Simulation summary

crystal & space group & case & theory & remark & result & experimental value \\
\hline
yttrium orthoaluminate (YAlO₃) & Imma & ε_biax = +2% in the (001) plane & GLLB-SC & - & effective mass of electrons 0.86 m0 & - \\
GaAlP2 & Pmc21 & - & PET-OMat-S (machine-learned potential) & - & mean atomic volume 20.9 Å3/atom & - \\
TiNbCu₂ & Pmm2 & at the lattice parameters of TiVCu₂ & DFT (PBE) & - & mean distance to the closest neighbouring atom 2.602 Å; average distance from the Nb site to its 12 nearest neighbors 2.677 Å & - \\
Sn2CSi & P3m1 & +2.4% uniaxial strain along [0001] & DFT (r2SCAN) & - & average DOS within approximately ±0.2 eV of the Fermi level 0.163 states/eV per atom; avg. Fermi velocity vF 3.785 10⁵ m/s & - \\
TiReS₂Te₂ & P3m1 & - & rev-vdW-DF2 & - & mean atomic volume 22.0 Å3/atom & - \\
Sn4S2SeTe & Cmmm & - & DFT (PBEsol) & - & mean atomic volume 26.1 Å3/atom & - \\
GeSnSTe & P4/mmm & pressurized to 2 GPa & DFT (PBE) & - & mean atomic volume 25.5 Å3/atom & - \\
SnCO₄ & I4̄ & - & revPBE & - & calculated direct band gap 3.074 eV & - \\
h-boron nitride & - & under uniaxial strain of +1% in the [0001] direction & r2SCAN+rVV10 & - & effective mass of electrons 0.55 m0 & - \\
Pd2NiSi6 & I4/mmm & - & DFT (PBEsol) & - & mean atomic volume 14.9 Å3/atom & - \\
ordered SnSe₀.₄Te₀.₆ & R3̄m & under uniaxial strain of -1.2% in the [0001] direction & DFT (LDA) & - & strain energy Es 0.610 meV/atom; axial stress under uniaxial loading (tensile positive) -0.565 GPa & - \\
cubic lutetium dihydride & - & ε_biax = +1% in the (111) plane & DFT (PBEsol) & - & average DOS within approximately ±0.2 eV of the Fermi level 0.194 states/eV per atom; avg. Fermi velocity vF 7.142 10⁵ m/s; strain energy Es 1.246 meV/atom; average in-plane normal stress (+ tensile, − compressive) 2.242 GPa & - \\
Pt & Fm-3m & - & WC & - & average DOS within approximately ±0.2 eV of the Fermi level 1.836 states/eV per atom; avg. Fermi velocity vF 4.211 10⁵ m/s; G_Hill 67.96 GPa; VRH-averaged elastic modulus E 188.4 GPa; elastic stiffness c11 341.8 GPa; elastic stiffness c12 243.0 GPa & shear modulus 64 GPa (approximate, sample dependent), Young's modulus 172 GPa (in tension), C11 347 GPa (cubic, single crystal, 298 K), C12 250.7 GPa (single crystal, 300 K) \\
bcc Fe & Im-3m & - & DFT (PBE) & - & bulk modulus B0 185 GPa & bulk modulus 168 GPa (α, 300 K) \\
La₂Ru₆SiGe₃ & P6̄m2 & ε_biax = -3.6% in the (0001) plane, all other strains zero & DFT (PBE) & doubtful & strain energy Es 53.45 meV/atom & - \\
ScB₃N₄ & Imm2 & - & optB88-vdW & - & mean atomic volume 10.5 Å3/atom & - \\
CrMoC2 & P4/mmm & - & DFT (PBEsol) & - & mean atomic volume 9.4 Å3/atom & - \\
SnGe₂Se₃ & P3m1 & - & hybrid DFT (HSE06) & - & calculated direct band gap 0.377 eV & - \\
BaHg2PAs & P4mm & - & PET-OMAD-S (machine-learned potential) & - & lowest zone-centre optic mode frequency (negative when imaginary) 24.21 1/cm & - \\
Fe₅NiTe₆ & P3̄m1 & - & PET-OMat-S (machine-learned potential) & - & E_f 0.04 eV per atom & - \\
NiFe & Pm3̄m & - & DFT (r2SCAN) & - & mean atomic volume 11.5 Å3/atom & NiFe (P4/mmm): volume 11.49 Å³/atom (diffraction) \\
YIn₂Cu₃O₆ & C2/m & under uniaxial strain of +2.4% in the [001] direction & DFT (PBEsol) & - & mean atomic volume 14.2 Å3/atom & - \\
HfV2H4 & I41/a & -2% biaxial strain in the (100) plane & MACE-MPA-0 (machine-learned potential) & - & mean atomic volume 8.1 Å3/atom & - \\
ordered CaSe₀.₅Te₀.₅ & R3m & - & HSE06@PBE & - & calculated band-gap energy 3.23 eV & - \\